Formula	Symmetry	System	measured	Theory	Remark	Highest zone-center phonon frequency [cm⁻¹]
La2Cu2GeSn	P-6m2	-	-	PET-OMAD-S (machine-learned potential)	without LO-TO splitting	201
CuSiO₃ (copper metasilicate)	Pmma	+1% equibiaxial strain in (001), other strain components zero	-	rVV10	not the ground state; without LO-TO splitting	1017
Mg4SnGeO8	F-43m	-	-	rigid-ion Morse (force field)	without LO-TO splitting	868
delafossite silver indium oxide	R3̄m	uniaxially strained by +1.2% along [11̄00]	unstrained AgInO2 (3-layer polytype, R-3m): highest zone-centre phonon 614 cm⁻¹ (powder, Raman)	PET-OMat-S (machine-learned potential)	without LO-TO splitting	560
Zr₂TaNbGe₂	Immm	-	-	HISS	without LO-TO splitting	284
BiN₂F₅	Immm	-	-	LDA	doubtful: it relaxed to a cell whose proportions differ from the given one's by over 8%; without LO-TO splitting	2306
CdZn3O4	Amm2	-	-	PBEsol	without LO-TO splitting	574
Pb₃S₂Se	Immm	-	-	PET-MAD-S 1.6 (machine-learned potential)	without LO-TO splitting	200
Cu₂Al₃	P3̄m1	uniaxially strained by +1% along [112̄0]	-	EAM (force field)	without LO-TO splitting	401
CaLaPd	Cmcm	-	-	HSE06	without LO-TO splitting	164
AgCuIn2Se4	I-4	+4.5% shear strain between [001] and [100]	-	LDA	without LO-TO splitting	219
Pb₉Te₂Se	C2/m	-	-	MACE-MPA-0 (machine-learned potential)	without LO-TO splitting	117
AuZn	P6̄m2	with the lattice vectors of AuAl	-	HSE12s	without LO-TO splitting	153
AgHS	Aem2	(100)-plane biaxial strain: +1.5%	-	PET-OMat-S+D3(BJ) (machine-learned potential)	without LO-TO splitting	2385
NaIrTe₂	P6₃/mmc	-	-	PBE0	without LO-TO splitting	192
L12 CrNi3	Pm-3m	-1% uniaxial strain along [001]	-	PBEsol	without LO-TO splitting	292